Calculations on Ba5Ti2N6 (P-1) with r²SCAN yield a shear modulus G of 31.5 GPa, a Young's modulus E of 81.1 GPa, a lateral contraction ratio ν of 0.29, a density ρ of 5.51 g/cc, a bulk modulus −V(∂P/∂V) of 63.0 GPa and a universal elastic anisotropy (AU) of 0.35.
Calculations on Ba2OTe (Cmcm) with r²SCAN+rVV10 yield a shear modulus G of 17.0 GPa, a Young's modulus E of 44.5 GPa, a lateral contraction ratio ν of 0.31, a density ρ of 5.24 g/cc, a bulk modulus −V(∂P/∂V) of 37.5 GPa and a universal elastic anisotropy (AU) of 1.6.
With r²SCAN, we obtain for Ba3Si2 (P4_32_12) a shear modulus G of 17.2 GPa, a Young's modulus E of 43.8 GPa, a lateral contraction ratio ν of 0.28, a density ρ of 4.60 g/cc, a bulk modulus −V(∂P/∂V) of 32.3 GPa and a universal elastic anisotropy (AU) of 0.56.
Calculations on Sc4SnSe3 (I4/mmm) with r²SCAN yield a shear modulus G of 49.0 GPa, a Young's modulus E of 122 GPa, a lateral contraction ratio ν of 0.24, a density ρ of 5.11 g/cc, a bulk modulus −V(∂P/∂V) of 79.4 GPa and a universal elastic anisotropy (AU) of 0.84.
Calculations on NdNiGa4 (Cmcm) with r²SCAN yield a shear modulus G of 51.8 GPa, a Young's modulus E of 131 GPa, a lateral contraction ratio ν of 0.26, a density ρ of 7.59 g/cc, a bulk modulus −V(∂P/∂V) of 91.0 GPa and a universal elastic anisotropy (AU) of 0.17.
Calculations on Ag2(NH3)(N5)2 (P21/c) with r²SCAN yield a shear modulus G of 8.0 GPa, a Young's modulus E of 21.5 GPa, a lateral contraction ratio ν of 0.34, a density ρ of 3.21 g/cc, a bulk modulus −V(∂P/∂V) of 19.5 GPa and a universal elastic anisotropy (AU) of 1.7.
With r²SCAN+U, we obtain for CaMnF4 (C2/c) a shear modulus G of 33.6 GPa, a Young's modulus E of 87.2 GPa, a lateral contraction ratio ν of 0.30, a density ρ of 3.62 g/cc, a bulk modulus −V(∂P/∂V) of 70.1 GPa and a universal elastic anisotropy (AU) of 0.42.
Calculations on Ba2OF2 (P4_2/mcm) with r²SCAN yield a shear modulus G of 12.7 GPa, a Young's modulus E of 33.7 GPa, a lateral contraction ratio ν of 0.33, a density ρ of 4.38 g/cc, a bulk modulus −V(∂P/∂V) of 32.1 GPa and a universal elastic anisotropy (AU) of 1.4.
With r²SCAN, we obtain for La2Mg16Ag (R3m) a shear modulus G of 27.5 GPa, a Young's modulus E of 67.4 GPa, a lateral contraction ratio ν of 0.23, a density ρ of 2.79 g/cc, a bulk modulus −V(∂P/∂V) of 41.2 GPa and a universal elastic anisotropy (AU) of 0.12.
With r²SCAN, we obtain for ScNiRhSi2 (I-4m2) a shear modulus G of 76.1 GPa, a Young's modulus E of 198 GPa, a lateral contraction ratio ν of 0.30, a density ρ of 6.00 g/cc, a bulk modulus −V(∂P/∂V) of 163 GPa and a universal elastic anisotropy (AU) of 0.11.
With r²SCAN, we obtain for TiTaGaN (P-6m2) a shear modulus G of 107 GPa, a Young's modulus E of 273 GPa, a lateral contraction ratio ν of 0.27, a density ρ of 9.76 g/cc, a bulk modulus −V(∂P/∂V) of 197 GPa and a universal elastic anisotropy (AU) of 0.20.
Calculations on Sr2Zn3Al5 (Ibam) with r²SCAN yield a shear modulus G of 41.1 GPa, a Young's modulus E of 101 GPa, a lateral contraction ratio ν of 0.22, a density ρ of 4.04 g/cc, a bulk modulus −V(∂P/∂V) of 60.5 GPa and a universal elastic anisotropy (AU) of 0.43.
With r²SCAN, we obtain for ZrCo3B2 (P6/mmm) a shear modulus G of 145 GPa, a Young's modulus E of 367 GPa, a lateral contraction ratio ν of 0.27, a density ρ of 7.90 g/cc, a bulk modulus −V(∂P/∂V) of 263 GPa and a universal elastic anisotropy (AU) of 0.73.
With r²SCAN, we obtain for Y4Pd2InGe4 (C2/m) a shear modulus G of 55.2 GPa, a Young's modulus E of 139 GPa, a lateral contraction ratio ν of 0.26, a density ρ of 7.06 g/cc, a bulk modulus −V(∂P/∂V) of 95.1 GPa and a universal elastic anisotropy (AU) of 0.45.
With r²SCAN, we obtain for matlockite-type PbBrF a shear modulus G of 17.1 GPa, a Young's modulus E of 44.7 GPa, a lateral contraction ratio ν of 0.31, a density ρ of 7.52 g/cc, a bulk modulus −V(∂P/∂V) of 32.8 GPa and a universal elastic anisotropy (AU) of 1.9.
With r²SCAN, we obtain for Ni3P (P4_2/n) a shear modulus G of 59.2 GPa, a Young's modulus E of 163 GPa, a lateral contraction ratio ν of 0.38, a density ρ of 8.06 g/cc, a bulk modulus −V(∂P/∂V) of 220 GPa and a universal elastic anisotropy (AU) of 0.43. In the lab, Ni3P (I-4) shows a density of 7.66 g/cm³ (X-ray) and a bulk modulus of 195 GPa (295 K, synchrotron XRD in a diamond anvil cell with neon).
With r²SCAN, we obtain for ZrRhCuIn (F-43m) a shear modulus G of 45.2 GPa, a Young's modulus E of 123 GPa, a lateral contraction ratio ν of 0.37, a density ρ of 9.22 g/cc, a bulk modulus −V(∂P/∂V) of 154 GPa and a universal elastic anisotropy (AU) of 0.96.
With r²SCAN, we obtain for MgNi6Sn6 (P6/mmm) a shear modulus G of 46.6 GPa, a Young's modulus E of 124 GPa, a lateral contraction ratio ν of 0.33, a density ρ of 8.58 g/cc, a bulk modulus −V(∂P/∂V) of 122 GPa and a universal elastic anisotropy (AU) of 0.69.
Calculations on C12H22CdCl2N4S2 (P-1) with r²SCAN+rVV10 yield a shear modulus G of 6.6 GPa, a Young's modulus E of 17.5 GPa, a lateral contraction ratio ν of 0.33, a density ρ of 1.75 g/cc, a bulk modulus −V(∂P/∂V) of 13.9 GPa and a universal elastic anisotropy (AU) of 3.0.
Calculations on Zn3Al2 (P2_1/m) with r²SCAN yield a shear modulus G of 31.8 GPa, a Young's modulus E of 85.4 GPa, a lateral contraction ratio ν of 0.34, a density ρ of 5.50 g/cc, a bulk modulus −V(∂P/∂V) of 89.3 GPa and a universal elastic anisotropy (AU) of 2.5.
Calculations on Mn2Te3Se (Pm) with r²SCAN+rVV10 yield a shear modulus G of 15.2 GPa, a Young's modulus E of 40.2 GPa, a lateral contraction ratio ν of 0.32, a density ρ of 6.35 g/cc, a bulk modulus −V(∂P/∂V) of 34.1 GPa and a universal elastic anisotropy (AU) of 2.2.
Calculations on Ca2CuSn2 (C2/m) with r²SCAN yield a shear modulus G of 34.1 GPa, a Young's modulus E of 84.0 GPa, a lateral contraction ratio ν of 0.23, a density ρ of 5.00 g/cc, a bulk modulus −V(∂P/∂V) of 51.6 GPa and a universal elastic anisotropy (AU) of 0.08.
Calculations on Pd2PtAu (P4/mmm) with r²SCAN yield a shear modulus G of 53.2 GPa, a Young's modulus E of 146 GPa, a lateral contraction ratio ν of 0.37, a density ρ of 16.1 g/cc, a bulk modulus −V(∂P/∂V) of 193 GPa and a universal elastic anisotropy (AU) of 0.79.
With r²SCAN, we obtain for ZnAs2 (I4_122) a shear modulus G of 32.7 GPa, a Young's modulus E of 81.5 GPa, a lateral contraction ratio ν of 0.25, a density ρ of 5.55 g/cc, a bulk modulus −V(∂P/∂V) of 53.5 GPa and a universal elastic anisotropy (AU) of 1.8. When ZnAs2 (P21/c) is measured, the bulk modulus is 56 GPa. When ZnAs2 (orthorhombic) is measured, the density is 5.08 g/cm³.
With r²SCAN, we obtain for MnPt5 (P4/mmm) a shear modulus G of 70.9 GPa, a Young's modulus E of 193 GPa, a lateral contraction ratio ν of 0.36, a density ρ of 18.9 g/cc, a bulk modulus −V(∂P/∂V) of 236 GPa and a universal elastic anisotropy (AU) of 0.52.
Calculations on Mg2V3O8 (C2/m) with r²SCAN+U yield a shear modulus G of 56.7 GPa, a Young's modulus E of 151 GPa, a lateral contraction ratio ν of 0.33, a density ρ of 4.01 g/cc, a bulk modulus −V(∂P/∂V) of 145 GPa and a universal elastic anisotropy (AU) of 2.3.
Calculations on 2H-SiC with r²SCAN yield a shear modulus G of 201 GPa, a Young's modulus E of 466 GPa, a lateral contraction ratio ν of 0.16, a density ρ of 3.22 g/cc, a bulk modulus −V(∂P/∂V) of 228 GPa and a universal elastic anisotropy (AU) of 0.17. Experimentally, it has a density of 3.2 g/cm³ (2H wurtzite, single crystal, X-ray density, X-ray diffraction). Experimentally, SiC (phase not stated) has a shear modulus of 190 GPa (ceramic, approximate value) and a bulk modulus of 226 GPa (ceramic, ultrasonic pulse-echo). Experimentally, SiC (α, P63mc) has a Young's modulus of 414 GPa (ceramic) and a Poisson's ratio of 0.19 (ceramic).
Calculations on NiPdSn4 (P4/mmm) with r²SCAN yield a shear modulus G of 29.8 GPa, a Young's modulus E of 80.6 GPa, a lateral contraction ratio ν of 0.35, a density ρ of 8.28 g/cc, a bulk modulus −V(∂P/∂V) of 91.8 GPa and a universal elastic anisotropy (AU) of 0.06.
Calculations on Sr2GaSnAs (P2_1/m) with r²SCAN+rVV10 yield a shear modulus G of 21.1 GPa, a Young's modulus E of 52.6 GPa, a lateral contraction ratio ν of 0.25, a density ρ of 4.67 g/cc, a bulk modulus −V(∂P/∂V) of 33.8 GPa and a universal elastic anisotropy (AU) of 0.68.
With r²SCAN, we obtain for Y2AgIn2 (Amm2) a shear modulus G of 33.9 GPa, a Young's modulus E of 86.9 GPa, a lateral contraction ratio ν of 0.28, a density ρ of 6.93 g/cc, a bulk modulus −V(∂P/∂V) of 64.9 GPa and a universal elastic anisotropy (AU) of 0.39.
With r²SCAN+rVV10, we obtain for La2CoZnBi (P4/mmm) a shear modulus G of 34.7 GPa, a Young's modulus E of 88.7 GPa, a lateral contraction ratio ν of 0.28, a density ρ of 7.97 g/cc, a bulk modulus −V(∂P/∂V) of 65.3 GPa and a universal elastic anisotropy (AU) of 0.40.
Calculations on YNi2 (Fd-3m) with r²SCAN yield a shear modulus G of 50.6 GPa, a Young's modulus E of 134 GPa, a lateral contraction ratio ν of 0.33, a density ρ of 7.59 g/cc, a bulk modulus −V(∂P/∂V) of 129 GPa and a universal elastic anisotropy (AU) of 0.26.